First-principles data

## Mo$_{2}$Zr$_{3}$HfSi$_{4}$ [Amm2, No. 38], (001)-plane biaxial strain: +2%
DFT-HSE06 results
atomic volume: 17.3 Å³/atom

## Zn$_{10}$PdNi [Imm2, No. 44], uniaxial strain ε = +0.75% along [010]
DFT-r2SCAN results
atomic volume: 13.5 Å³/atom

## V4Co5Sb5 [I-4], +1% biaxial strain in the (100) plane
DFT-PBEsol results
atomic volume: 16.6 Å³/atom

## GaTi$_{3}$Zr$_{3}$Hf [P3m1, No. 156]
PET-OMAD-S (machine-learned potential) results
atomic volume: 19.1 Å³/atom

## Ga$_{2}$Ba$_{3}$O$_{6}$ [I4/mmm, No. 139], P = 10 GPa
DFT-PBEsol results
atomic volume: 14.1 Å³/atom

## Al4N2AsSb [P-4m2]
MS-B86bl results
atomic volume: 16.8 Å³/atom

## In$_{2}$Ni$_{3}$PtZr$_{2}$ [P$\bar{4}$m2, No. 115]
DFT-HSE06 results
atomic volume: 16.1 Å³/atom

## Ni$_{3}$Co [P$\bar{6}$m2, No. 187]
DFT-r2SCAN results
atomic volume: 10.6 Å³/atom

## V$_{3}$Cd$_{2}$O$_{8}$ [C2/m, No. 12]
DFT-r2SCAN results
atomic volume: 11.8 Å³/atom

## V [Im-3m]
DFT-r2SCAN results
atomic volume: 13.3 Å³/atom
expt.: volume 13.82 Å³/atom (diffraction)

## CrSrF$_{6}$ [Fm$\bar{3}$m, No. 225]
DFT-PBEsol results
atomic volume: 18.7 Å³/atom
expt.: CrSrF6 (R-3m): volume 12.52 Å³/atom (diffraction)

## Sr4In2Zn6Sn3Ge5 [Fmm2]
DFT-HSE06 results
atomic volume: 23.5 Å³/atom